rhombohedral HfV2NiSi2 in R-3m
functional: PBEsol
DOS near EF (about ±0.2 eV): 1.058 states/eV per atom

tetragonal Ti2SiPTe2 in P-4m2
functional: HSEsol
DOS near EF (about ±0.2 eV): 0.253 states/eV per atom

orthorhombic Au2In3Bi2 in Fmm2
functional: SevenNet-0 (machine-learned potential)
remark: doubtful: it relaxed to a cell whose proportions differ from the given one's by over 8%
formation energy: -0.04 eV atom⁻¹

δ-Pd2Al3
functional: PBEsol
formation energy: -0.79 eV atom⁻¹

tetragonal WPdNi6 in P4/mmm
functional: r2SCAN
a-axis length: 3.598 angstrom
lattice constant c: 7.178 angstrom
ρ: 11.48 g/cm^3
mean nearest-neighbour distance: 2.508 angstrom

trigonal Zr2PdCu3Al2 in P3m1
functional: MACE-MPA-0 (machine-learned potential)
lowest optical-branch frequency at the BZ center (negative for an imaginary mode): 95.69 cm-1

FePdS2 in P-6m2, -2% uniaxial strain along [0001]
functional: r2SCAN
total magnetic moment per atom: 0.62 μB per atom

C40 NbSi2 in P6222
functional: PBEsol
average volume per atom: 14.4 A^3/atom
measured: volume 14.60 Å³/atom (diffraction)

Pb2CdZnSe4 in P3m1
functional: PBE0
calculated E_gap: 2.21 eV

Ba3Tb2O5Cl2 in I4/mmm, -1.2% biaxial strain in the (110) plane
functional: HSE06
largest atomic spin magnetic moment: 5.849 Bohr magnetons

monoclinic BaHfSb2O8 in C2/m, (001) biaxial strain, ε∥ = +1.5%, ε⊥ = 0
functional: LMBJ
remark: doubtful
electron band mass: 0.68 m0

In3Ga4AlN8 in Pm
functional: mBJ
electron band mass: 0.20 m0